Simulation summary

Mo2CoNiPt3 in Cmcm by r2SCAN meta-GGA -> theoretical band-gap energy 0.00 eV
MgCdO₂ in I4₁/amd by r2SCAN meta-GGA -> theoretical band-gap energy 1.23 eV
LiAlSi₂ in Imm2 by r2SCAN meta-GGA -> theoretical band-gap energy 0.35 eV
strontium tetraborate in P4₁2₁2 by HSE06 hybrid DFT -> theoretical band-gap energy 9.15 eV [experiment: SrB4O7 (orthorhombic Pmn21): optical gap 10.33 eV (optical absorption edge)]
K₈Sr₂W₄ReO₂₀(AsO₄) in P1 by HSE06 hybrid DFT -> theoretical band-gap energy 3.70 eV
SrTa₃O₄ in I4/mcm by r2SCAN meta-GGA -> theoretical band-gap energy 0.00 eV
tetradymite-type Sb₂Te₂Se in R3̄m by r²SCAN+rVV10 (remark: without spin-orbit coupling) -> theoretical band-gap energy 0.19 eV [experiment: band gap 0.34 eV (296 K, optical transmission)]
Ta₃Nb₆Mo in P2₁/m by r2SCAN meta-GGA -> theoretical band-gap energy 0.00 eV
In₂AlN₂ in P1 by r2SCAN meta-GGA -> theoretical band-gap energy 0.00 eV
AgAlO2 in P6/mmm by r2SCAN meta-GGA -> theoretical band-gap energy 0.95 eV [experiment: AgAlO2 (β, cristobalite type): band gap 2.83 eV]
alumina in Pna2₁, start: r²SCAN by GW (G₀W₀@r²SCAN) -> theoretical band-gap energy 8.56 eV [experiment: Al2O3 (phase not stated): band gap 8.7 eV (approximate value)]
NaRuO₃ in R3̄ by HSE06 hybrid DFT -> theoretical band-gap energy 2.32 eV
K₆Ag₆BrF₂₃ in Cm by HSE06 hybrid DFT -> theoretical band-gap energy 2.21 eV
ZrOSe in R-3m by r²SCAN+rVV10 -> theoretical band-gap energy 1.49 eV
Mg₂HfMoCo₄ in P4/mmm by r2SCAN meta-GGA -> theoretical band-gap energy 0.00 eV
Ba4ZrN4 in P-1 by r2SCAN meta-GGA -> theoretical band-gap energy 1.30 eV